We ran DFT (PBEsol) on ordered Cs₀.₅K₀.₅AlPb (P4mm, tetragonal) and found that its atomic volume is 33.7 Å^3/atom. We ran DFT (PBEsol) on BaSrSc4O8 (P-31m) and found that its atomic volume is 16.4 Å^3/atom. We ran DFT-LDA on PdS (P6₃/mmc, hexagonal) ((0001) plane strained biaxially by -1%) and found that its atomic volume is 15.3 Å^3/atom. Measurements on unstrained PdS (P42/m) find a volume of 17.07 Å³/atom (diffraction). We ran PET-OMat-S (machine-learned potential) on Ti₂FeIr₂CuGa₂ (I222, orthorhombic) and found that its atomic volume is 13.9 Å^3/atom.